DFT results

r2SCANh run on rhombohedral Mg₂BiN in R3̄m, rhombohedral finished: formation enthalpy = -0.63 eV atom⁻¹
HSE06, of the electrons alone, at long wavelengths run on trigonal BaTa₂O₆ in P3̄1m, trigonal finished: double refraction = 0.215, refractive index (RI) = 1.872
an independent-particle absorption spectrum (r2SCAN, shifted to HSE06's gap) run on monoclinic CaSnI₄ in C2/m, monoclinic, gap: HSE06, wavelength: 248, thickness: 500 finished: computed optical absorption edge minus bandgap = 0.19 eV, 248 nm refractive index = 2.67, birefringence at 248 nm = 0.721
r2SCAN run on tetragonal NaBaNb₂O₆ in P4/mmm, tetragonal finished: r2SCAN resistivity of a square wire of width 8 nm at room temperature, including any spin-orbit correction = 30.3 μΩ cm, Drude transport lifetime τ_tr at room temperature = 21.4 fs, Ziman resistivity ρ_e-ph at T = 77 K (r²SCAN plus SOC correction, if any) = 0.95 μΩ cm, unscreened plasma frequency ω_p from the r²SCAN functional = 3.74 eV, phonon-limited TCR at room temperature (r2SCAN, including any SOC correction) = 0.496 % per K, maximum-to-minimum directional resistivity ratio from r2SCAN with any spin-orbit coupling correction = 1.06
r2SCAN run on Rb2NaMnF6 in I4/mmm (remark: the magnetic order is undecided) finished: maximum local magnetic moment = 3.26 μ_B, magnetisation μ_0M = 0.31 T, magnetic energy difference ΔE = E_other − E_FM (lowest-energy other order) = 0.0 meV per magnetic atom
HSE06 run on cubic Ca₆ZrSe₈ in Fm3̄m, cubic finished: computed smallest valence-to-conduction band separation at the same k-point = 2.54 eV, computed energy gap including spin-orbit interaction = 2.38 eV
HSE06+D3 run on rhombohedral BiSb₃Te₆ in R3̄m, rhombohedral finished: computed band gap E_g = 0.24 eV [observed: BiSb3Te6 (alloy, R-3m): band gap 0.17 eV (FTIR absorption edge)]
r2SCAN run on monoclinic HfSi₂O₆ in C2/c, monoclinic finished: G = 56 GPa, Young's modulus = 139 GPa
r2SCAN run on orthorhombic Co₃AlSi₅ in Imm2, orthorhombic finished: D_calc = 4.94 g/cm³, ΔE vs. competing phases = 34 meV per atom, energy of cohesion = 4.95 eV atom⁻¹, density of states at the Fermi level = 0.45 per eV per atom
r2SCAN+rVV10 run on orthorhombic Cu₂ZnSiTe₂Se₂(010) in Fmm2, orthorhombic finished: specific surface energy = 0.64 J m⁻²
PBEsol, from the optical spectrum run on cubic Nb₃Cr₃N in Fd3̄m, cubic, wavelength: 633, thickness: 10 finished: intraband plasma frequency = 1.74 eV
HSE06 run on Bi2MgTe4 in R-3m finished: computed band gap E_g = 1.18 eV
r2SCAN+rVV10 run on tetragonal Ga₃AlP₄(001) in I4̄2m, tetragonal finished: specific surface energy = 1.38 J m⁻²
r2SCAN run on orthorhombic Pd₄Au₃(017) in Immm, orthorhombic finished: WF = 5.30 eV
r2SCAN run on orthorhombic Zr₂Cr₄Si₅ in Ibam, orthorhombic finished: G = 109 GPa, Young's modulus = 254 GPa
r2SCAN+rVV10 run on K2ZnTe2 in Ibam finished: atomic volume = 34.7 Å^3/atom
r2SCAN run on wurtz-stannite Cu₂HgSiS₄ finished: high-frequency dielectric constant ε_∞ (r2SCAN) = 8.04
r2SCAN run on monoclinic Ti₄Ge₃Si(100) in P2₁/m, monoclinic finished: WF = 4.03 eV
r2SCAN run on hexagonal CsAlF₄ in P6̄2m, hexagonal finished: high-frequency dielectric constant ε_∞ (r2SCAN) = 2.11
r2SCAN+rVV10 run on SrSn3Te4 in R-3m, temperature: 300 finished: largest eigenvalue of κ_lat (r2SCAN, phonon BTE, T = 300 K) = 1.05 W/(m·K), κ_L (avg., isotopically pure, 300 K, r2SCAN-BTE) = 0.99 W/(m·K), 4ph scattering rate Γ_4ph normalised by the total rate for heat-carrying modes at room temperature (BTE with r2SCAN force constants) = 26.4 %, Λ_50 at room temperature (phonon BTE, r2SCAN) = 2.6 nm, a-axis lattice thermal conductivity at room temperature (r2SCAN, phonon BTE) = 1.05 W/(m·K), BTE-calculated b-direction phonon thermal conductivity κ_ph at room temperature in r2SCAN = 1.05 W/(m·K)
r2SCAN run on LiPtAl2 in Fm-3m finished: magnetic moment per atom = 0.00 Bohr magnetons per atom
r2SCAN run on monoclinic Sc₂TcGe₂ in C2/m, monoclinic finished: atomic volume = 18.4 Å^3/atom
r2SCAN+rVV10 run on rhombohedral Na₈Ag₃ in R3̄m, rhombohedral finished: G = 5 GPa, Young's modulus = 14 GPa
HSE06 run on tetragonal Sr₃GaSbO₇ in I4mm, tetragonal finished: computed band gap E_g = 3.13 eV